Calculated properties

formula  symmetry  case  functional  remark  result  experiment
TaSbS$_{5}$  P2/m, No. 10  -  DFT (PBEsol)  -  DOS within ~0.4 eV of E$_{F}$ 0.300 states/eV per atom  -
Li$_{4}$GeCO$_{6}$  C2, No. 5  at 16 GPa  DFT (PBEsol)  -  computed band gap 4.4 eV  -
Zr$_{4}$CoCu  I422, No. 97  lattice fixed to that of Zr$_{4}$CoAu  rev-vdW-DF2  -  DOS within ~0.2 eV of E$_{F}$ 1.263 states/eV per atom  -
MgSiCSe  R3m  -  DFT (PBEsol)  -  ΔE$_{f}$ 0.2 eV/atom  -
Ca$_{2}$ScNbO$_{6}$  Pmm2, No. 25  -  DFT (PBEsol)  -  Debye temperature Θ$_{D}$ from the average sound velocity 477.2 K  -
ZnSiN2  P3m1  at 1.5 GPa  DFT (PBE)  -  lattice parameter along the a axis 3.067 Å; unit-cell edge length c 5.252 Å; calculated density 4.716 g/cm3; mean nearest-neighbour distance 1.791 Å; d$_{min}$(Zn–first shell) 1.952 Å; longest Zn bond length in the first coordination shell 2.106 Å  -
nickel oxide (NiO)  P6$_{3}$/mmc, No. 194  -  DFT (PBEsol)  -  computed band gap 0.5 eV  NiO (Fm-3m): optical gap = 3.8 eV (at an unstated temperature, by optical reflectance)
Fe$_{5}$Co$_{6}$Pt$_{2}$Ni  P4mm, No. 99  -  DFT (PBEsol)  -  net magnetic moment μ 1.8 Bohr magnetons per atom  -
MoPb$_{2}$  P6$_{2}$22, No. 180  -  DFT (PBE)  -  calculated density 12.45 g/cm3; mean nearest-neighbour distance 2.991 Å; lattice parameter along the a axis 5.562 Å; unit-cell edge length c 7.622 Å; mean bond length between the Pb site and its 10 nearest neighbours 3.132 Å  -
hcp Ru  P63/mmc  at 2.5 GPa  DFT (PBE)  -  computed band gap 0.0 eV  Ru (hexagonal, P63/mmc) at ambient pressure: band gap = 0 eV (a metal, no gap)
GaAl$_{3}$O$_{6}$  R3, No. 146  +4.5% axial strain along [0001] at fixed cross-section  PET-OMAD-S (machine-learned potential)  -  elastic strain energy 21.74 meV/atom; axial stress under uniaxial loading (tensile positive) 17.21 GPa  -
Pd3PtGe2Si2  Pm  +0.5% uniaxial strain along [100]  DFT (PBEsol)  -  longest Ge bond length in the first coordination shell 2.901 Å; average strain perpendicular to the loading direction -0.198 %  -
Sb2Ga3P5  R3m  -  MACE-MPA-0 (machine-learned potential)  -  ΔE$_{f}$ -0.2 eV/atom  -
pyrite-type palladium diarsenide  -  -  PET-OMAD-S (machine-learned potential)  -  longitudinal sound speed in the polycrystalline material 4.934 km/s; aggregate shear-wave velocity V$_{S}$ 2.638 km/s; Debye temperature Θ$_{D}$ from the average sound velocity 335.1 K  -
bixbyite In2O3  Ia-3  -  revPBE  -  ΔE$_{f}$ -1.4 eV/atom  formation enthalpy = -925.79 kJ/mol (cubic, 298.15 K)
NaTiO$_{2}$  R3m, No. 160  -  LAK  -  DOS within ~0.2 eV of E$_{F}$ 0.491 states/eV per atom; average Fermi velocity 3.144 10⁵ m/s  -
Ni$_{4}$GeSi$_{3}$  Pm, No. 6  +2.4% (010) biaxial strain  DFT (PBE)  doubtful  elastic strain energy 3.718 meV/atom  -
Nd2Co2Zn3Sn  Cmcm  -  DFT (PBE)  -  ΔE$_{f}$ -0.3 eV/atom  -
TiTaVSi6  P2  -  DFT-LDA  -  DOS within ~0.2 eV of E$_{F}$ 0.300 states/eV per atom  -
Ta3Mn3Sb2  Pmm2  +1.2% biaxial strain in the (010) plane  PET-OMat-S (machine-learned potential)  -  atomic volume 17 A^3/atom  -
Ge$_{2}$Sc$_{2}$Te$_{5}$  P-3m1, No. 164  P-3m1 atomic arrangement with 0% mixed pairs  PET-OMat-S (machine-learned potential)  doubtful: it includes the strain energy of another functional's geometry  E − E(P-3m1 order, 29% unlike pairs) 58.67 meV/atom  -
InY3Al2N6  Cm  -  WC  doubtful: it includes the strain energy of another functional's geometry  ΔE$_{f}$ -1.2 eV/atom  -
ZrSi$_{2}$N$_{4}$  Pm, No. 6  -  GLLB-SC  -  computed lowest direct band-gap energy E$_{dir}$ 4.065 eV  -
yttrium fluoride (YF$_{3}$)  R-3c, No. 167  -  DFT (PBEsol)  -  static ε$_{r}$ 6  YF3 (Pnma): static permittivity = 9.723 (along b, 295 K, polarized infrared reflectance)